Computed values

Ba5Ru3O12 in Pnma by r2SCAN => formation energy -2.2 eV/atom
CrHfTe4 in P2/m by r²SCAN+rVV10 => average partial charge on chromium by Bader partitioning 0.98 e, average partial charge on hafnium by Bader partitioning 1.77 e, average partial charge on tellurium by Bader partitioning -0.69 e
Sc2Zr2Ag in I4/mmm by r2SCAN => spectral extent of optical hyperbolicity 0.00 eV, ⟨ε_2^inter⟩ (800–2500 nm) 45
BaHo2ZnO5 in Pnma by r2SCAN => atomic volume 14 Å3/atom [measured: volume 13.85 Å³/atom (diffraction)]